bcc strontium by r²SCAN => N(E) within ~0.2 eV of E_F 1.556 states/eV per atom, average band velocity magnitude at E_F 2.860 10⁵ m/s, G_H 3.18 GPa, Hill Young's modulus E_H 8.63 GPa, E − E_fcc 11.89 meV/atom, Poisson's ratio (Voigt–Reuss–Hill average) 0.358 [lab value: Sr (Fm-3m): shear modulus = 6.03 GPa, Poisson's ratio = 0.284; Sr (fcc, Fm-3m): Young's modulus = 16 GPa]
hexagonal iron selenide (P63/mmc) by GGA-PBE => elastic tensor component C13 45.98 GPa, elastic tensor component C33 152.3 GPa, elastic tensor component C44 32.86 GPa, maximum spin magnetic moment on a single atom 2.350 Bohr magnetons, Poisson's ratio (Voigt–Reuss–Hill average) 0.299, speed of sound (longitudinal, polycrystalline) 4.262 km/s
NNaSn (P63mc) by RPBE => elastic tensor component C33 76.74 GPa, elastic tensor component C44 11.85 GPa, Poisson's ratio (Voigt–Reuss–Hill average) 0.250, speed of sound (longitudinal, polycrystalline) 4.250 km/s, isotropic aggregate V_S 2.454 km/s, Debye temperature Θ_D from the average sound velocity 303.8 K
ordered Hf0.5Zr0.5O2 (Pc), uniaxial [010] strain of +1% by HSE06@PBE => calculated E_g (direct) 6.213 eV
zinc chromite (ZnCr2O4) (I41/amd) by GGA-PBE => volume 11 Å^3/atom [lab value: ZnCr2O4 (Fd-3m): volume = 10.32 Å³/atom (298 K, diffraction)]
Cs4TiSe4 (P-43m) by PET-OMAD-S (machine-learned potential) => volume 39 Å^3/atom
ordered Hf0.5Zr0.5Si4C5 (Cm) by PET-OMat-S (machine-learned potential) => bulk modulus B 186 GPa
CCl12In7 (R-3) by PET-MAD-S 1.6 (machine-learned potential) => volume 26 Å^3/atom
B2 CuPd (Pm-3m) by rVV10 (remark: doubtful) => N(E) within ~0.2 eV of E_F 0.682 states/eV per atom
MgHfTa2O8 (C2) by SevenNet-l3i5 (machine-learned potential) => formation energy from the elements -3.0 eV atom⁻¹
CGa4 (R-3m), under biaxial strain of +0.5% in the (0001) plane by GGA-PBE => N(E) within ~0.4 eV of E_F 0.304 states/eV per atom, E(ε) − E(0) 0.203 meV/atom, average in-plane stress (σ_xx + σ_yy)/2 (tensile > 0) 0.456 GPa
AuCu2Sn (Fm-3m), at the lattice parameters of Cu2NiSn by GGA-PBEsol => calculated bandgap 0.0 eV
K2O6TaV (Fm-3m) by r²SCAN => bulk modulus B 201 GPa
ordered Mg0.2Zn0.8S0.8Se0.2 (R3m) by MACE-MPA-0 (machine-learned potential) => frequency of the lowest Γ-point optical mode (negative values denote imaginary frequencies) 43.30 1/cm
Ca2In2O5 (Ima2) by MACE-MPA-0 (machine-learned potential) => formation energy from the elements -2.3 eV atom⁻¹
FeLaS3 (R3m), under 1.5 GPa pressure by GGA-PBE => volume 19 Å^3/atom
ZrTiPd2Si4 (Pm), +2% biaxial strain in the (100) plane by PET-OMAD-S (machine-learned potential) => volume 16 Å^3/atom
ordered SnS0.5Te0.25Se0.25 (Pm) by LDA => calculated bandgap 0.5 eV
cubic zirconium nitride by revTPSS => volume 12 Å^3/atom [lab value: volume = 11.99 Å³/atom (diffraction)]
O6PbSrTi2 (P4/mmm), under biaxial strain of +2.25% in the (001) plane by HSE => calculated E_g (direct) 3.361 eV
Bi4NO4Br (C2/m), -1.5% uniaxial strain along [010] by GGA-PBEsol => volume 18 Å^3/atom
PbAl2ZrO6 (P4/mmm) by GGA-PBEsol => formation energy from the elements -2.6 eV atom⁻¹
O4SnTi (Pnc2), uniaxial [010] strain of -2.4% by HSE03 => calculated E_g (direct) 4.186 eV
potassium hexafluorobismuthate (KBiF6) (P42/mcm) by HSE06@PBE => calculated bandgap 5.2 eV